Simulation summary

formula	space group	case	functional	remark	result	lab value
Cl2 Cu2 O5 Te2	P-4	-	HSE06 hybrid DFT	not the ground state; doubtful	calculated largest Eg near the Fermi energy 3.042 eV	-
alpha-germanium monoselenide	-	C-on-Se substitution, 1 in every 16 substituted	DFT-LDA	-	calculated largest Eg near the Fermi energy 0.510 eV; calculated HOMO-LUMO energy gap ΔEHL 0.510 eV	undoped GeSe (Pnma): band gap = 1.0 eV (single crystal, optical absorption)
Al2 As1 Ga4 Sb5	P1	-	DD-PBE0	-	calculated largest Eg near the Fermi energy 0.832 eV; calculated HOMO-LUMO energy gap ΔEHL 0.832 eV	-
rhombohedral barium titanium oxide	-	-	HISS+SOC	-	calculated largest Eg near the Fermi energy 4.745 eV; calculated HOMO-LUMO energy gap ΔEHL 4.745 eV	BaTiO3 (perovskite, P4mm): band gap = 3.3 eV (approximate)
delafossite copper(I) aluminate	R-3m	Pd-on-Al substitution, 1 in every 13 substituted	RS-DDH	doubtful: the run may have ended in a false, metastable or unconverged electronic or spin state	calculated largest Eg near the Fermi energy 1.451 eV; calculated HOMO-LUMO energy gap ΔEHL 0.000 eV; maximum atom-resolved spin moment 0.739 μB	-
chalcopyrite zinc silicon arsenide	I-42d	Sb-on-Zn substitution, 1 in every 16 substituted	HSE06 hybrid DFT	-	calculated largest Eg near the Fermi energy 0.447 eV; calculated HOMO-LUMO energy gap ΔEHL 0.000 eV	undoped ZnSiAs2 (chalcopyrite, I-42d): band gap = 1.7 eV (298 K)
wurtzite-stannite copper zinc silicon selenide	-	-	DSH	-	calculated largest Eg near the Fermi energy 2.151 eV; calculated HOMO-LUMO energy gap ΔEHL 2.151 eV	band gap = 2.2 eV (wurtz-stannite, indirect, E parallel to c, extrapolated to 0 K)
Hg1 K2 P2 Rb2	R-3m	In-on-Hg substitution, 1 in every 4 substituted	Hartree-Fock	doubtful	calculated largest Eg near the Fermi energy 3.150 eV; calculated HOMO-LUMO energy gap ΔEHL 3.150 eV	-